Calculated properties

According to r2SCAN+rVV10, FeNbMo2Se8 (space group Pmm2) has a states at the Fermi level per eV per atom of its element (Fe 3d) of 0.52, a states at the Fermi level per eV per atom of its element (Nb 4d) of 0.064, a states at the Fermi level per eV per atom of its element (Mo 4d) of 0.043 and a states at the Fermi level per eV per atom of its element (Se 4p) of 0.12.
At the r²SCAN level, Sr2Ir4Sn3Sb (space group P-4m2) shows a width of hyperbolic range of 0.00 eV and a mean interband ε2 from 800 to 2500 nm of 37.
At the r²SCAN level, tetragonal Ca2 Cu1 Pd3 Si4 (space group No. 115) shows a shear modulus of 37.1 GPa, a Young's modulus of 100 GPa, a Poisson ratio of 0.35, a density of 5.57 g/cm³, a hydrostatic bulk modulus of 109 GPa and a universal anisotropy index of 0.68.
At the r2SCAN+U level, monoclinic Cu1 Np1 O4 (space group No. 14) shows an energy above hull of 0.0 meV/atom, a density of 7.83 g/cm³ and a formation energy with spin-orbit coupling of -2.376 eV/atom.
According to r²SCAN, Zr13Rh2 (space group P-1) has a states at the Fermi level of 1.06 per eV per atom.
According to r²SCAN, rhombohedral B1 P1 Pd6 (space group No. 148) has a resistivity times mean free path along worst axis of 20.5 ×10⁻¹⁶ Ω m².
At the r²SCAN level, tetragonal Lu1 Na5 O16 W4 (space group No. 88) shows an elastic constant (C16) of -7.5 GPa.
According to r2SCAN + SOC, hexagonal Ge3 O9 Sb2 (space group No. 176) has a valence spin splitting of 0.00 meV, a valence spin splitting coefficient α of 0.00 eV Å, a conduction spin splitting of 0.00 meV and a conduction spin splitting coefficient α of 0.00 eV Å.
At the r²SCAN level, tetragonal Al1 N1 Y2 Zr1 (space group No. 123) shows a volume of 20.2 Å³/atom.
At the r²SCAN level, monoclinic Cu4 Mn6 O15 S4 Sr8 (space group No. 12) shows a mean Bader basin volume (Sr) of 16.1 Å³, a mean Bader basin volume (Cu) of 12.5 Å³, a mean Bader basin volume (Mn) of 8.8 Å³, a mean Bader basin volume (O) of 12.8 Å³ and a mean Bader basin volume (S) of 23.0 Å³.
According to HSE06, monoclinic F1 Mo2 O7 Sm1 (space group No. 13) (remark: 4f levels left out) has a calculated least direct gap of 4.64 eV.
According to r²SCAN, tetragonal Al12 Fe4 Mg5 Si6 Y5 (space group No. 123) has a volume of 17.6 Å³/atom. As measured, it has a volume of 17.44 Å³/atom (296 K, diffraction).
At the r²SCAN level, tetragonal Au1 Ta1 Ti2 (space group No. 123) shows a plasma frequency of 5.16 eV, a rms Fermi velocity of 4.33 ×10⁵ m/s, a resistivity times mean free path of 8.34 ×10⁻¹⁶ Ω m², a lowest plasma frequency of 4.19 eV, a highest plasma frequency of 5.59 eV and a resistivity times mean free path along best axis of 7.36 ×10⁻¹⁶ Ω m².
According to r²SCAN, trigonal Bi1 O6 Pt1 Te1 (space group No. 163) has a field gradient Vzz (O) of -13.4 ×10²¹ V/m², a field gradient's asymmetry (O) of 0.32, a quadrupole coupling size (O) of 8.32 MHz and a highest NQR line (O) of 2.45 MHz.
According to r2SCAN+rVV10, tetragonal At1 F1 Ra1 (space group No. 129) has a hole mass (in the ab plane) of 1.1 m_e and a hole mass (along c) of 29 m_e.
According to r²SCAN, hexagonal Co12 Li2 P7 (space group No. 174) has a states at the Fermi level of 0.35 per eV per atom.
At the r2SCAN+rVV10 shifted to the HSE06 gap level, rhombohedral Al2 Cl8 Na1 Rb1 (space group No. 148) shows a refractive index at long wavelengths of 1.63, an electronic permittivity of 2.66, a refractive index at 589 nm of 1.65, a birefringence at long wavelengths of 0.005, a birefringence at 589 nm of 0.005 and a Abbe number of 52.
At the r2SCAN+U level, MgMn3TiO8 (space group Cm) shows an energy above hull of 92 meV/atom and a density of 4.12 g/cm³.
At the r²SCAN level, monoclinic Ag1 Pd1 Sr2 (space group No. 11) shows a nearest neighbours (Pd–Ag) of 2.83 Å and a nearest neighbours (Sr–Pd) of 3.23 Å.
At the r2SCAN+rVV10 level, monoclinic Sc1 Te5 (space group No. 8) shows an interband ε2 (3 eV) of 16 and an interband ε2 (5 eV) of 5.9.
At the r2SCAN+rVV10 level, Th5GeSb4 (space group I4/m) shows a quadrupole coupling size (Sb) of 35.3 MHz and a highest NQR line (Sb) of 10.6 MHz.
According to r²SCAN, Ti4InC2Te (space group P-6m2) has a mean interband ε2 from 800 to 2500 nm of 35.
According to r²SCAN, Co4NiAl5 (space group P4/mmm) has a formation energy of -0.56 eV/atom.
According to r2SCAN+U, orthorhombic F1 O3 V2 (space group No. 63) has a bulk modulus of 142 GPa.
According to r2SCAN+U, double perovskite Mn2CrSbO6 has a mean spins with what they induce (Mn) of 5 μB and a mean spins with what they induce (Cr) of 3 μB.
At the r2SCAN+rVV10 level, tetragonal Br1 Cl6 Cs2 Cu1 (space group No. 139) shows an electron mass (in the ab plane) of 0.27 m_e.
At the r2SCAN+rVV10 level, monoclinic C10H21Br2N3 (space group No. 4) shows an energy above hull of 123 meV/atom, a cohesive energy of 4.19 eV/atom and a density of 1.64 g/cm³.
According to HSE06, La2O2Te (space group I4/mmm) has a calculated least direct gap of 3.06 eV, a calculated band gap with spin-orbit coupling of 2.58 eV and a calculated least direct gap with spin-orbit coupling of 2.76 eV.
At the r²SCAN level, monoclinic Bi2 Pd3 Sr1 (space group No. 12) shows a mean Bader basin volume (Sr) of 19.3 Å³, a mean Bader basin volume (Pd) of 21.1 Å³ and a mean Bader basin volume (Bi) of 27.2 Å³.
According to r2SCAN+rVV10, Cs3RbH4 (space group I4/mmm) has an electron mass (in the ab plane) of 0.54 m_e and an electron mass (along c) of 0.50 m_e.
According to r2SCAN+rVV10, hexagonal Bi4 Ga1 In6 (space group No. 187) has a states at the Fermi level of 0.44 per eV per atom.
According to r²SCAN, orthorhombic Mo1 O4 Sr1 (space group No. 63) has a bulk modulus of 48 GPa. When Mo1 O4 Sr1 (I41/a) is measured, the bulk modulus is 73 GPa.